First-principles data

ordered In₀.₅Al₀.₅P (space group P4̄m2), +1% biaxial strain parallel to (001), zero out-of-plane strain by GFN1-xTB (tight binding) → energy relative to the unstrained cell 2.250 meV/atom, mean in-plane stress, positive in tension 1.480 GPa
Zn₂NCl (space group P3m1), +1% isotropic strain within the (0001) plane by PBE+D3(BJ) → lowest optical phonon at the zone centre (negative if imaginary) 71.36 cm⁻¹
TiN (space group P63/mmc), on the lattice of HfN by DFT (PBEsol) → density of states within about 0.2 eV of the Fermi level 0.486 states/eV per atom
ordered W₀.₅Mo₀.₅SSe (space group P3m1), +3% isotropic strain within the (0001) plane by TASK → calculated band gap 0.43 eV; vs expt.: W0.5Mo0.5SSe (alloy, P63/mmc): optical gap = 1.74 eV (nanostructure, UV-Vis absorbance)
ordered Sn₀.₆₂₅Si₀.₃₇₅ (space group P1), -0.8% isotropic strain within the (001) plane by DFT (PBEsol) → longest distance from Sn to its first shell of neighbours 3.096 Å, strain normal to the (001) plane 0.652 %
PbSi₂Ge₃ (space group Cm) by DFT (PBEsol) (remark: doubtful: it includes the strain energy of another functional's geometry) → formation energy 0.18 eV per atom
wurtzite indium arsenide (space group P6₃mc) by DFT (PBEsol) (remark: without LO-TO splitting) → highest zone-center phonon 210 cm⁻¹; vs expt.: InAs (P63mc): highest zone-centre phonon = 217.2 cm⁻¹ (nanostructure, 78 K, Raman scattering)
cubic lanthanum titanium trioxide (space group Pm3̄m) by MACE-MPA-0 (machine-learned potential) → volume 12.4 Å³ per atom; vs expt.: volume = 12.05 Å³/atom (diffraction)
Ga2AlAs3 (space group Imm2) by r2SCAN meta-GGA (remark: without LO-TO splitting) → highest zone-center phonon 362 cm⁻¹
ordered In₀.₅Ga₀.₅P₀.₇₅As₀.₂₅ (space group R3m), uniaxial strain ∥ [0001]: +1% by r2SCAN meta-GGA → energy relative to the unstrained cell 0.951 meV/atom, uniaxial stress, positive in tension 1.308 GPa
CuCoNiAl3 (space group P3m1) by PET-OMat-S (machine-learned potential) (remark: without LO-TO splitting) → highest zone-center phonon 333 cm⁻¹
rock-salt hafnium nitride, -1.5% biaxial strain parallel to (001), zero out-of-plane strain by PET-OMat-S (machine-learned potential) → lowest optical phonon at the zone centre (negative if imaginary) 477.3 cm⁻¹
ordered Ta₀.₅Nb₀.₅SbO₅ (space group Pm) by HSEsol → calculated band gap 2.95 eV
ordered WS₁.₇₅Se₀.₂₅ (space group P3m1), uniaxial strain ∥ [11̄00]: +2.4% by rev-vdW-DF2 → calculated smallest direct gap 1.281 eV
silicon disulfide (space group P6₃/mmc) by PBE+D3(BJ) → calculated band gap 0.00 eV
SbTaO₄ (space group Cmmm) by DFT (PBEsol) → electron effective mass 0.39 electron masses
CdHgSnS₄ (space group I4̄) by DFT (PBE) (remark: without LO-TO splitting) → highest zone-center phonon 316 cm⁻¹
Hf₃Bi (space group P6₃/mmc), fixed Ti₃Bi cell by r2SCAN meta-GGA → density of states within about 0.2 eV of the Fermi level 0.944 states/eV per atom
LaAs₃O₈ (space group Cm), P = 3 GPa by DFT (PBEsol) → electron effective mass 1.30 electron masses
AgCuBr₂ (space group P4̄m2) by r²SCAN+D3(BJ) → calculated band gap 1.10 eV
B1 indium nitride, P = 3 GPa by DFT (PBE) → bulk modulus 173 GPa; vs expt.: InN (Fm-3m) at ambient pressure: bulk modulus = 170 GPa
ordered Ba₀.₅Sr₀.₅Ti₀.₅Zr₀.₅O₃ (space group F4̄3m), -1.6% isotropic strain within the (001) plane by CHGNet 0.3.0 (machine-learned potential) → volume 13.6 Å³ per atom
antimony trifluoride (space group Pnma) by DFT (PBEsol) (remark: doubtful) → electron effective mass 3.34 electron masses
HfVN₂ (space group Ama2) by r2SCAN meta-GGA → calculated band gap 0.00 eV
CoAu₂AgSn₄ (space group P2/m) by DFT (PBE) → formation energy -0.09 eV per atom
ordered ZrSi₀.₅Ge₀.₅ (space group Pmmm) by DFT-LDA → formation energy -0.67 eV per atom
NdLiOS (space group P4/nmm) by DFT (PBEsol) → volume 16.0 Å³ per atom
HgNiCl₄, sheet by PBE+U → ionization energy 7.48 eV
K₃B₂Nb₃O₁₂ (space group P31m) by DFT (PBEsol) → electron effective mass 0.61 electron masses
Na₂NiC₂O₆ (space group R3̄) by PBE+U → volume 10.6 Å³ per atom
SnCO₄ (space group I4̄), -1.2% isotropic strain within the (001) plane by DFT (PBE) → energy relative to the unstrained cell 0.584 meV/atom, mean in-plane stress, positive in tension -0.463 GPa
ordered Ba₀.₅Ca₀.₅HfO₃ (space group P4/mmm) by DFT-LDA (remark: doubtful: it includes the strain energy of another functional's geometry) → formation energy -3.62 eV per atom